Compound; Space group; Theory; E_form [eV/atom]; experimental value
Co2LaGe2; No. 139; PBEsol; -0.63; -
ScAlCO; P3m1; r2SCAN; -1.92; -
HfHgF6; No. 148; r2SCAN; -3.11; -
SnCdNa2S4; No. 121; r2SCAN; -0.93; -
CrB-type GaLa; -; r²SCAN+rVV10; -0.69; -
HgF2; P42/mnm; PBE; -1.41; HgF2 (Fm-3m): formation enthalpy = -405 kJ/mol, or -1.4 eV/atom (298 K)
GaZn4Cu5; No. 129; r2SCAN; -0.11; -
tetragonal MgSr2TeO6; -; HSE06; -2.36; -
calcium cyanamide; No. 140; r2SCAN; -0.93; CaCN2 (R-3m): formation enthalpy = -352 kJ/mol (298 K)
PdMg3; No. 194; r2SCAN; -0.39; -
BiLu2Cl2; No. 164; r²SCAN+rVV10; -1.59; -
sodium manganese trifluoride; No. 161; r²SCAN+U; -2.97; -
SiO2H2F2; No. 14; r²SCAN+rVV10; -2.34; -
Ga2InN3; No. 36; HSE06; -0.34; -
TaTiInO6; No. 14; r2SCAN; -2.85; -
NbLiO2F2; No. 5; r²SCAN+rVV10; -3.10; -
Co2FeAl; Fm-3m; r2SCAN; -0.39; Co2FeAl (alloy, Pm-3m): formation enthalpy = -90 kJ/mol, or -0.2332 eV/atom (298 K, high-temperature direct synthesis calorimetry)
Al4Ge4Si3As5; P-4m2; r2SCAN; -0.25; -
PdLaSb2; No. 129; r²SCAN+rVV10; -0.98; -
MnNi4O5; No. 166; r²SCAN+U; -1.38; -
GaLi; No. 123; r2SCAN; -0.27; GaLi (Fd-3m): formation enthalpy = -69 kJ/mol (by direct reaction calorimetry)
K3NbS4; R3m; r2SCAN; -1.43; -
sodium hexafluoroaluminate; No. 148; r²SCAN+rVV10; -3.42; Na3AlF6 (cryolite, P21/c): formation enthalpy = -3318 kJ/mol (298 K)
Co5Li3O10; No. 12; r²SCAN+U; -1.43; -